DFT results

TlPbCuAs2S5 [P-1]; HSE06; calculated minimum direct band gap: 2.29 eV; calculated band gap with SOC: 2.00 eV
CaN2Si [Pbca]; HSE06; calculated minimum direct band gap: 4.76 eV; ρ_calc: 3.31 g/cm^3; ΔE vs. competing phases: 15 meV/atom; vs expt.: optical gap = 4.5 eV (at an unstated temperature, by diffuse reflectance)
Al2Cu2S3Se [C2]; HSE06; calculated minimum direct band gap: 2.86 eV; calculated band gap with SOC: 2.86 eV
CuGaTe4Zn2 [I-4]; HSE06; calculated minimum direct band gap: 1.54 eV